Computed values

According to r2SCAN+rVV10, Sr$_8$GeBi$_5$ (I$\bar{4}$) has a largest spin moment within a sphere of 0.82 μB.
According to r2SCAN, CaFe$_2$Al$_2$C (P4/mmm) has a largest spin moment within a sphere of 1.83 μB and a best other order less best altermagnet of -92 meV per magnetic atom.
At the r2SCAN+U level, YNi2PaO6 (P21/c) shows a largest spin moment within a sphere of 1.65 μB and a best other order less best altermagnet of -8.3 meV per magnetic atom.
At the r2SCAN+U level, Cd$_2$Ga$_3$CrO$_8$ (R$\bar{3}$m) shows a largest spin moment within a sphere of 2.49 μB.
At the r2SCAN+U level, NaFe(SeO$_3$)$_2$ (Pnma) shows a largest spin moment within a sphere of 4.00 μB, a mean spin splitting in the top 1 eV of filled states of 0.013 eV, a mean spin splitting in the bottom 1 eV of empty states of 0.00 eV and a best other order less best altermagnet of 0.5 meV per magnetic atom.
At the r2SCAN+rVV10 level, C6H12MnN8O2 (C2/c) shows a largest spin moment within a sphere of 4.09 μB, a mean spin splitting in the top 1 eV of filled states of 0.012 eV and a mean spin splitting in the bottom 1 eV of empty states of 0.001 eV.
At the r2SCAN level, Zr$_6$FeAg$_2$ (P$\bar{6}$2m) shows a largest spin moment within a sphere of 1.00 μB.
According to r2SCAN, NaIrF$_5$ (C2/c) has a largest spin moment within a sphere of 0.49 μB, a mean spin splitting in the top 1 eV of filled states of 0.016 eV, a mean spin splitting in the bottom 1 eV of empty states of 0.025 eV and a best other order less best altermagnet of -0.2 meV per magnetic atom.
As measured, RbFeBr3 (P63cm) has an ordered moment of 2.7 μB (powder, for Fe, 1.7 K, collinear model, one-third of Fe moments zero, neutron diffraction). According to r2SCAN+U+rVV10, RbFeBr$_3$ (C2/c) has a largest spin moment within a sphere of 3.61 μB and a best other order less best altermagnet of -1.0 meV per magnetic atom.
According to r2SCAN+rVV10, RbOsH2Br8 (P-1) has a largest spin moment within a sphere of 1.62 μB.
At the r2SCAN+rVV10 level, V$_4$S$_9$Br$_4$ (P4/nmm) shows a largest spin moment within a sphere of 1.28 μB, a mean spin splitting in the top 1 eV of filled states of 0.006 eV, a mean spin splitting in the bottom 1 eV of empty states of 0.008 eV and a best other order less best altermagnet of 0.2 meV per magnetic atom.
At the r2SCAN level, CaCrAl$_{11}$ (C2/m) shows a largest spin moment within a sphere of 2.31 μB.
According to r2SCAN+U+rVV10, Tl$_2$Mn$_3$Cl$_8$ (C2/m) has a largest spin moment within a sphere of 4.48 μB.
Measurements on FeSb2O4 (P42/mbc) find an ordered moment of 3.8 μB (for Fe, 4.2 K, neutron powder diffraction). According to r2SCAN+U, FeSb$_2$O$_4$ (P4$_2$/m) has a largest spin moment within a sphere of 3.43 μB and a best other order less best altermagnet of -1.2 meV per magnetic atom.
According to r2SCAN, AgMnS$_2$ (Cm) has a largest spin moment within a sphere of 3.68 μB.
According to r2SCAN, SrPdO(AsO$_4$) (C2/c) has a largest spin moment within a sphere of 0.22 μB, a mean spin splitting in the top 1 eV of filled states of 0.030 eV, a mean spin splitting in the bottom 1 eV of empty states of 0.024 eV and a best other order less best altermagnet of -0.3 meV per magnetic atom.